Simulation summary

Within MS1, AlB3P2Sb2 (Cmm2, orthorhombic) (pressure: 3 GPa) is found to have a mean atomic volume of 17 Å3/atom.
TaMoPt4 (Pmmm) was studied in PET-MAD-S 1.6 (machine-learned potential) (remark: without LO-TO splitting), where its highest Γ-point phonon frequency equals 193 cm⁻¹.
TiMnAl2 (P4/mmm, tetragonal) was studied in PBEsol+DMFT, where its largest screened d-shell local moment in the paramagnetic phase equals 2.363 Bohr magnetons and its max. instantaneous d moment equals 2.823 Bohr magnetons.
Within GW (G0W0 from HSE06), PbSiO4 (P-42_1m, tetragonal) is found to have a calculated Eg (direct) of 1.779 eV.
MoZn (P21/m) was studied in PBEsol+DMFT, where its largest screened d-shell local moment in the paramagnetic phase equals 0.085 Bohr magnetons, its max. instantaneous d moment equals 1.747 Bohr magnetons and its quasiparticle mass renormalisation equals 1.107.
NbN2F4 (P-1, triclinic) was studied in HSE06+D3(BJ), where its ΔHf equals -2.0 eV/atom.
SrLuPt2Ga2 (P-3m1, trigonal) was studied in DFT-HSE06, where its mean atomic volume equals 22 Å3/atom.
stannite Cu2HgGeS4 (I-42m, tetragonal) (under biaxial strain of -1% in the (110) plane) was studied in PET-OMAD-S (machine-learned potential), where its lowest zone-center optical phonon frequency (negative if imaginary) equals 38.74 cm⁻¹.
Within r2SCAN+SOC, TaNbAsN (Pc, monoclinic) is found to have a mean atomic volume of 16 Å3/atom.
BaGaSi (P4/nmm, tetragonal) was studied in r2SCAN+D3(BJ), where its near-Fermi-level density of states (DOS, window half-width ≈ 0.4 eV) equals 0.408 states/eV per atom.
Ca2P (Pnnm, orthorhombic) (in the Sr2P lattice) was studied in DFT-r2SCAN, where its near-Fermi-level density of states (DOS, window half-width ≈ 0.2 eV) equals 0.788 states/eV per atom.
Within DFT-r2SCAN, Ti4RhPd (P4/mmm, tetragonal) is found to have a lattice parameter a of 3.064 Å, a length of lattice vector c of 9.953 Å, a mass density of 7.124 g/cc, a mean nearest-neighbour (NN) spacing of 2.706 Å, a distance from palladium to the closest atom in its first coordination shell of 2.729 Å and a longest Pd–neighbour distance in the first coordination sphere of 3.393 Å.
Within DFT-PBEsol, In2AlAs2Sb (I-4m2, tetragonal) (pressure: 4.5 GPa) is found to have a mean atomic volume of 26 Å3/atom.
Within DFT-PBEsol, CdGaAlSTe3 (P1) is found to have a harmonic mean of the directional hole effective masses of 0.531 mₑ, a Voigt–Reuss–Hill shear modulus of 17.71 GPa, an isotropic Young's modulus in the Voigt–Reuss–Hill (VRH) scheme of 44.78 GPa, a highest Γ-point phonon frequency of the simulation cell of 400.0 cm⁻¹, a Poisson's ratio (Voigt–Reuss–Hill average) of 0.264 and a polycrystalline P-wave velocity of 3.308 km s⁻¹.
Within DFT-PBEsol, cadmium telluride (Cm, monoclinic) is found to have a mean atomic volume of 34 Å3/atom. Measurements on CdTe (F-43m) find a volume of 34.01 Å³/atom (diffraction).
W3Rh (Pm-3m, cubic) was studied in MS0, where its ΔHf equals 0.1 eV/atom.